compound	symmetry	case	theory	remark	result	experimental value
Sc4GeN3	P63/mmc	(10-10) surface	RPBE	on (10−10), next to Ge and Sc	activation barrier Ea for dissociating gaseous H2 on the surface, calculated with the RPBE functional 0.36 eV; RPBE energy of the H2 dissociation transition state relative to the gas-phase molecule and clean surface 0.36 eV; dissociative chemisorption energy of H2 with fragments on neighbouring sites at the RPBE level 0.27 eV	-
Hg5In2S8	C2	-	DFT (r2SCAN)	-	bulk modulus 42 GPa	-
Na2ZrTe3	C2/m	-	r²SCAN+rVV10	-	total magnetic moment per atom 0.00 Bohr magnetons per atom	-
KLa2CuSe4	Cmcm	Cu vacancy	r²SCAN+rVV10, against HSE06's band edges	-	acceptor level above the VBM 0.51 eV; deepest defect transition level, from the nearer of the VBM and CBM 0.51 eV	-
La3Pd6Al2 (3 1 0)	Im-3m	-	DFT (r2SCAN)	-	γ_surf 1.22 J/m2	-
Ti4GaN2	Cmcm	dilute-limit Nb incorporation	DFT (r2SCAN)	-	E_sol(Nb) 0.05 eV; dissolution energy of niobium at saturation 0.29 eV; V(cell with one Nb solute) − V(pristine cell) 1.9 Å3	-
Sr11Ag4In9	Cmmm	-	DFT (r2SCAN)	-	bulk modulus 33 GPa	-
Mn3WO6	R3	neutral O vacancy, O-rich	r²SCAN+U	-	defect formation energy 5.29 eV	-
KSb2Se4	P-1	-	hybrid DFT (HSE06)	-	calculated bandgap 1.63 eV	-
Fe5Sn	C2/m	(11-2) surface	DFT (r2SCAN)	-	γ_surf 1.84 J/m2	-
Y3Ag3Ga8	Immm	(001) surface	DFT (PBEsol)	-	γ_surf 1.23 J/m2	-
HgIn2O4	Fd-3m	-	DFT (r2SCAN)	-	bulk modulus 142 GPa	-
Sc3SnO	P4/mbm	-	r²SCAN+rVV10	-	bulk modulus 105 GPa	-
spinel CoGa2O4	-	-	DFT (r2SCAN)	-	largest local moment 2.45 Bohr magnetons; magnetic polarization J 0.00 T; FM stabilisation energy against the most favourable competing order -14 meV per magnetic atom	-
Be32Se31S	P-43m	-	DFT (r2SCAN)	-	volume per atom 17.1 Å³ per atom	-
MoIn15As16	Fmm2	-	HSEsol	-	formation energy from the elements -0.25 eV/atom	-
Li2SrSe2	P-3m1	-	r²SCAN+rVV10	-	bulk modulus 40 GPa	-
In2AsP	P-4m2	-	r²SCAN+rVV10	-	volume per atom 26.8 Å³ per atom	-
BaUO4	Pbcm	-	hybrid DFT (HSE06)	-	calculated bandgap 4.04 eV	-
δ′-NbN	-	dilute-limit O incorporation	DFT (r2SCAN)	-	N-site substitutional solution enthalpy of O -3.10 eV; enthalpy of solution of O substituting for N at the solubility limit 0.85 eV; ΔV per O-for-N substitution 1.0 Å3	-
MnVO4	Cmcm	-	r²SCAN+U	-	Gibbs free energy of OH adsorption 1.42 eV	-
TaTe5	Cmcm	-	vdW-DF-cx	-	calculated density 7.61 g/cc; decomposition energy ΔEd (compound minus competing phases) 52 meV/atom; DOS(EF) 0.49 per eV per atom	-
TiWRe2	Fm-3m	-	DFT (LDA)	-	calculated density 17.16 g/cc; decomposition energy ΔEd (compound minus competing phases) -55 meV/atom; DOS(EF) 0.31 per eV per atom	-
NiPtO2	R-3m	-	DFT (r2SCAN)	-	total magnetic moment per atom 0.26 Bohr magnetons per atom	-
Cu2Al2Te3S (1 1 0)	C2	-	HSE06, as a correction to r²SCAN+rVV10	from the mean of two faces 0.4 eV apart	E_vac − E_VBM (HSE06) 5.59 eV; EA (HSE06) 3.54 eV	-
CsPrHgSe3	Cmcm	-	r²SCAN+rVV10	-	hydrogenic acceptor binding energy 115.0 meV; orbit radius of an acceptor-bound hole in the hydrogenic model 5.3 angstrom; donor level depth EC − ED (hydrogenic model) 29.9 meV; donor Bohr radius 19.6 angstrom; static relative permittivity εr screening a point charge 12.5	-
TiAsTe	Immm	-	DFT (PBEsol)	-	calculated bandgap 0.00 eV	-
U2Fe2Sn	P4/mbm	-	DFT (r2SCAN)	-	volume per atom 19.1 Å³ per atom	volume = 18.34 Å³/atom (diffraction)
Rb4CdCl6	R-3c	-	hybrid DFT (HSE06)	-	calculated bandgap 5.45 eV	-
ScInS3	P-1	-	r²SCAN+rVV10	-	energy barrier for interlayer sliding 2.23 meV/Å^2; interlayer sliding barrier (at the harder gap if there are two) 2.23 meV/Å^2	-
ErBiO3	R3c	-	hybrid DFT (HSE06)	4f levels left out	calculated bandgap 4.44 eV	-
CrZr7O16	P1	-	DFT (r2SCAN)	-	calculated density 5.65 g/cc; decomposition energy ΔEd (compound minus competing phases) 49 meV/atom; E_coh per atom 7.20 eV/atom	-